Computed values

crystal, space group, case, expt., theory, shear modulus [GPa], Young's modulus [GPa]
CoZn2Ga2, #224, -, -, DFT (r2SCAN), 45, 117
InAlTe2, #108, -, -, r²SCAN+rVV10, 17, 42
TbFeH3, #221, -, -, DFT-PBE, 58, 151
CsSi2O3N, #74, -, -, r²SCAN+rVV10, 44, 112
ScFeInAl4, #123, -, -, DFT (r2SCAN), 67, 161
RhIrBe2, #139, -, -, DFT (r2SCAN), 125, 320
CeRh3B2, #191, -, -, DFT (r2SCAN), 106.3, 275
Ni3Pt2Sn4, #156, -, -, DFT (r2SCAN), 56, 147
HfRhPd2, #123, -, -, DFT (r2SCAN), 96, 251
W2NiB2, #139, -, -, DFT (r2SCAN), 145, 366
Cs2TlAgCl6, #225, -, -, DFT (r2SCAN), 12, 33
W3MoO8, #1, -, -, DFT (r2SCAN), 139, 360
Ba2SrWO6, #12, -, -, DFT (r2SCAN), 35, 95
GdMgAu2, #225, -, -, DFT-PBE, 11, 31
Er2Al3Si2, #12, -, -, DFT (r2SCAN), 73.7, 176
Ti4Sb3, #220, -, -, DFT-PBE, 59, 148
TlAuTe, #51, -, -, r²SCAN+rVV10, 8, 21
W3B8, Fmmm, -, -, DFT (r2SCAN), 229, 551
VCuAl, Imma, -, -, DFT (r2SCAN), 102, 252
Li4B3N3Se2, #155, -, -, DFT (r2SCAN), 49, 113
RbScO2, P63/mmc, -, -, r²SCAN+rVV10, 65.4, 164
Zr2PdIn8, #123, without spin polarization, -, DFT (r2SCAN), 26, 70
CrSi2, #70, -, "CrSi2 (P6222): shear modulus = 153.3 GPa (single crystal), Young's modulus = 354.6 GPa", DFT (r2SCAN), 155.9, 377
V2O5, C2/m, -, -, r²SCAN+rVV10, 27, 70